First-principles data

* Al$_5$P$_3$As$_2$ (space group R3m, No. 160): MACE-MPA-0 (machine-learned potential) formation energy -0.6 eV per atom
* Zr$_4$Se$_4$Te$_3$S, two-dimensional structure: MACE-MPA-0 (machine-learned potential) formation energy -1.2 eV per atom
* Sb$_3$GaS$_4$Te$_2$ (space group Cm, No. 8): vdW-DF-C09 formation energy -0.4 eV per atom
* BaCoNiAs2 (space group I-4m2): LDA (remark: doubtful: it includes the strain energy of another functional's geometry) formation energy -0.6 eV per atom
* orthorhombic tridymite (SiO$_2$) (space group C222$_1$, No. 20): GGA-PBE (remark: doubtful: it includes the strain energy of another functional's geometry) formation energy -2.8 eV per atom; vs experiment: SiO2 (alpha, P3121): formation enthalpy -3.1471 eV/atom (298 K)
* D023 TiAl$_3$: r²SCAN formation energy -0.4 eV per atom; vs experiment: TiAl3 (DO22, I4/mmm): formation enthalpy -146.4 kJ/mol (298 K)
* Ca$_2$WMoO$_8$ (space group I-4, No. 82): r²SCAN (remark: doubtful: it includes the strain energy of another functional's geometry) formation energy -2.8 eV per atom
* Hg2As3I (space group C2/c): MS2 (remark: doubtful: it includes the strain energy of another functional's geometry) formation energy -0.1 eV per atom
* Sc$_3$RuIr$_2$P$_3$ (space group Amm2, No. 38): PET-OMat-S (machine-learned potential) formation energy -1.2 eV per atom
* CuZnSn (space group Fmmm, No. 69): PET-MAD-S 1.6 (machine-learned potential) formation energy 0.1 eV per atom
* chalcopyrite CuInS2 (space group I-42d): MACE-MPA-0 (machine-learned potential) formation energy -0.5 eV per atom; vs experiment: formation enthalpy -222 kJ/mol (give or take 0.034, from 902 to 1,110 K, by Knudsen-cell mass spectrometry)
* In3Ga3Se2Te4 (space group Cm): PET-OMat-S+D3(BJ) (machine-learned potential) formation energy -0.3 eV per atom